TiAg (Pm3̄m, no. 221); WC; DOS near EF (about ±0.2 eV) 0.859 states/eV per atom; average Fermi velocity 2.967 10⁵ m/s; spin polarization around the Fermi energy 2.99 %; GH 34.10 GPa; VRH Young's modulus 94.20 GPa; C11 144.0 GPa
Fe8Co7Ni (P4/mmm), +0.5% biaxial strain in the (001) plane; PBE; calculated VBM–CBM gap 0.00 eV
SrPbCl₄ (R3̄m, no. 166), +3% uniaxial strain along [11-20]; PBE; c-axis length 24.05 Å; theoretical density 4.103 g/cm^3; mean nearest-neighbour distance 3.023 Å; smallest first-neighbour distance of chlorine 3.019 Å; maximum first-shell Cl–neighbour separation r_max 3.101 Å; average transverse strain -1.069 %
W₆CdPbSe₆ (P6̄, no. 174); PBE; cell parameter a 9.018 Å; c-axis length 4.523 Å; theoretical density 9.886 g/cm^3; mean nearest-neighbour distance 2.758 Å
Li2Ag3In3 (Cm), +3% biaxial strain in the (001) plane; PBEsol (remark: doubtful: the k-mesh, or the interpolation on it, may be too coarse); DOS near EF (about ±0.2 eV) 0.322 states/eV per atom
ZrN (P63/mmc), on the lattice of TaN; PET-OMAD-S (machine-learned potential); C44 147.1 GPa; Poisson's ratio (Hill) 0.319; speed of sound (longitudinal, polycrystalline) 8.479 km/s; S-wave velocity of the polycrystalline material 4.370 km/s; elastic-constant Debye temperature TD 662.4 K; vs lab value: unstrained ZrN (Fm-3m): Poisson's ratio = 0.25, Debye temperature = 515 K (calorimetric)
beta-CsCl, -1% uniaxial strain along [111]; PBE; mean atomic volume 44.4 A^3/atom; vs lab value: unstrained CsCl (Fm-3m): volume = 43.24 Å³/atom (diffraction)
InBAl₂As₄ (Pm, no. 6), -1.6% uniaxial strain along [100]; PBEsol; hole eff. mass (directional harmonic avg.) 0.173 m0
Zr₂CrSi₆ (C222, no. 21); PET-OMat-S (machine-learned potential); GH 84.91 GPa; VRH Young's modulus 209.4 GPa; Poisson's ratio (Hill) 0.233; speed of sound (longitudinal, polycrystalline) 7.038 km/s; S-wave velocity of the polycrystalline material 4.151 km/s; elastic-constant Debye temperature TD 554.2 K
WMo₂ (I4/mmm, no. 139); EAM (force field); mean atomic volume 15.8 A^3/atom
VW2N3 (R32), +2.4% biaxial strain in the (0001) plane, other dimensions held; LDA; calculated VBM–CBM gap 0.00 eV
alpha-Ga₂O₃, +1.5% shear strain between [0001] and [1-100]; PBEsol; calculated VBM–CBM gap 2.66 eV; vs lab value: unstrained Ga2O3 (α, corundum, R-3c): band gap = 5.1 eV
Bi₂RuAlO₆ (Fm3̄m, no. 225), at 6 GPa; LDA (remark: doubtful); magnetic moment per atom 0.00 μ_B/atom
Ni₂CrGaO₅ (P6₃/mmc, no. 194); r2SCAN; magnetic moment per atom 0.00 μ_B/atom
CsHgSbSe₃ (Cmc2₁, no. 36), +2% biaxial strain in the (100) plane; PET-OMat-S (machine-learned potential); total energy per atom referenced to zero strain 2.112 meV/atom; mean in-plane normal stress in the tension-positive convention 0.484 GPa
MgAl₂SnO₆ (P3̄m1, no. 164), -1% biaxial strain in the (0001) plane; PBE+D3(BJ); cell parameter a 3.069 Å; c-axis length 13.73 Å; theoretical density 4.345 g/cm^3; mean nearest-neighbour distance 1.884 Å; smallest first-neighbour distance of magnesium 2.089 Å; maximum first-shell Mg–neighbour separation r_max 2.089 Å